According to r²SCAN, Hf6Cu7Zn16 (Fm-3m) has a volume of 14.6 A^3/atom.
At the r2SCAN+U level, MnV5O12 (C2) shows a B/G of 1.93, a speed of longitudinal sound waves of 5.67 km/s, a transverse elastic wave velocity vt of 3.14 km/s, a mean sound speed of 3.50 km/s, a Debye temp. of 435 K and a κ_min of 1.2 W/m·K.
At the r²SCAN level, CsAuI4O12 (P-1) shows an Eg (r2SCAN, no SOC) of 2.37 eV. When CsAuI4O12 (C2) is measured, the band gap is 2.6 eV.
According to r2SCAN+rVV10, La3ScTe4 (Cmmm) has a spectral position of the reflectivity minimum of 490 nm and a reflectivity at the dip of 13 %.